First-principles data

Task: estimate the PBEsol result for the (001) facet of orthorhombic CoNi (space group Pmmn) (12.8 Å thick layer).
Answer: density of states within about 0.2 eV of the Fermi energy 1.200 states/eV per atom, near-EF spin polarization -75.31 % and max. atomic spin moment ms 1.951 μ_B

Q: What does PBEsol+D3 give for the (110) facet of zinc-blende TlBi (4.8 Å thick layer) (remark: doubtful: it includes the strain energy of another functional's geometry)?
A: The surface energy is 0.37 J/m^2.

Task: estimate the PBE result for the (100) facet of tetragonal In₂GaP₃ (space group I-4m2) (6.1 Å thick layer) (remark: doubtful: it includes the strain energy of another functional's geometry).
Answer: surface energy 0.67 J/m^2

Q: What does PBE+D3(BJ) give for the (010) surface of GeSiO4 (space group Cmmm) (15.3 Å film)?
A: The electron affinity χ is 5.49 eV.

Q: What does PBE+D3(BJ) give for a 2D slab of monoclinic Bi₂InSbTe₆ (space group Pm) (1-layer-thick film)?
A: The theoretical lowest direct bandgap is 0.908 eV.

Task: estimate the PBEsol result for trigonal TaTi₂C₂Si (space group P3m1).
Answer: a 3.075 Å and unit-cell edge length c 17.66 Å

Q: What does PBEsol give for brannerite cadmium metavanadate?
A: The min. internuclear distance is 1.678 Å.

Q: What does r2SCAN give for the (11-20) facet of rhombohedral MgZr (space group R-3m) (6.1 Å thick layer)?
A: The density of states within about 0.2 eV of the Fermi energy is 1.187 states/eV per atom.

Q: What does rVV10 give for a 2D slab of monoclinic Hf₂ZrS₂Se₄ (space group Cm) (2-layer) (remark: doubtful)?
A: The electron band mass is 0.42 m_e.

Q: What does PBE give for SnSi4C5 (space group P3m1)?
A: The theoretical widest DOS gap near the Fermi level EF is 0.633 eV and the theoretical energy separation between the highest filled and lowest empty states is 0.633 eV.

In experiments on SnF4 (I4/mmm), the volume is 13.01 Å³/atom (diffraction).
Q: What does MACE-MPA-0+D3(BJ) (machine-learned potential) give for tetragonal tin(IV) fluoride (space group I4/mmm)?
A: The average volume per atom is 14.0 Å^3/atom.

Q: What does r2SCAN give for neutral interstitial bismuth (Biᵢ) in half-Heusler YNiBi (24-atom host supercell)?
A: The theoretical widest DOS gap near the Fermi level EF is 0.364 eV and the theoretical energy separation between the highest filled and lowest empty states is 0.000 eV.

Task: estimate the PBE result for Al substituting for Si (site 9 of 9) in GeSi9 (space group R3m) (1 in 36) (remark: doubtful: it includes the strain energy of another functional's geometry).
Answer: ΔE_sub 0.89 eV

Q: What does PBE give for monoclinic IrPtSi₂ (space group P2₁/m)?
A: The density of states within about 0.4 eV of the Fermi energy is 0.170 states/eV per atom.

Task: estimate the PW91 result for triclinic Cd₂YZn₅O₈ (space group P1) (distant pair).
Answer: theoretical widest DOS gap near the Fermi level EF 0.580 eV and theoretical energy separation between the highest filled and lowest empty states 0.000 eV

Experimentally, V2O3 (R-3c) has a volume of 9.88 Å³/atom (diffraction).
Task: estimate the PBEsol result for rhombohedral vanadium sesquioxide.
Answer: average volume per atom 9.4 Å^3/atom